Computed values

With evGW@r2SCAN, we obtain for KTlO (space group C2/m) (-3.6% uniaxial strain along [010]) a calculated smallest direct gap of 3.150 eV.

Calculations on BaSnO3 (barium stannate) (space group R-3) (at 20 GPa) with HSE06 yield a calculated smallest direct gap of 5.374 eV. Measurements on BaSnO3 (cubic perovskite, Pm-3m) at ambient pressure find a smallest direct gap of 3.1 eV (single crystal, optical transmission).

Calculations on NaLa2TaO6 (space group P21/c) (+4.5% shear strain between [010] and [001]) with r2SCAN+rVV10 yield a calculated smallest direct gap of 4.655 eV.

With r²SCAN, we obtain for MgSn2O3 (space group P3m1) a calculated smallest direct gap of 1.758 eV.

Calculations on M-fergusonite lutetium niobate (+1.5% biaxial strain in the (001) plane) with GAM yield a calculated smallest direct gap of 3.788 eV.

Calculations on LaYbSe2S (space group Cmc2_1) (+1.5% uniaxial strain along [010]) with HSE06 (remark: 4f levels left out) yield a calculated smallest direct gap of 1.751 eV, an energy relative to the unstrained cell of 1.106 meV/atom and a uniaxial stress, positive in tension of 0.945 GPa.

With GW (G0W0 from HSE06), we obtain for ZrS2 (zirconium disulfide) (space group Fd-3m) a calculated smallest direct gap of 1.668 eV.

Calculations on Pb3ZnSe2Te2 (space group Pmm2) with WC yield a calculated smallest direct gap of 0.549 eV.

With B3LYP, we obtain for BaLaAgS3 (space group Cmcm) a calculated smallest direct gap of 3.489 eV.

With HSE06, we obtain for Hg2Be4Se3Te3 (space group P3m1) a calculated smallest direct gap of 0.603 eV and a hole mass (harmonic mean over directions) of 0.335 m_e.

Calculations on Ge3Si3C2 (space group Pmm2) with TASK yield a calculated smallest direct gap of 0.348 eV.

Calculations on C6Cl2N4S2 (space group P2_1/c) (at 6 GPa) with HSE06+D3 yield a calculated smallest direct gap of 1.758 eV.

With HSEsol, we obtain for BaZrIrAl (space group F-43m) a calculated smallest direct gap of 0.943 eV.

With LC-ωPBE, we obtain for C2HCl5 (space group Pnma) (at 1 GPa) a calculated smallest direct gap of 12.29 eV.

Calculations on MgV2S4 (space group Imm2) (at 4 GPa) with PBEsol yield a calculated smallest direct gap of 0.439 eV.

With evGW0@r2SCAN, we obtain for Cs4KCuO2Se (space group P4/mmm) a calculated smallest direct gap of 2.175 eV.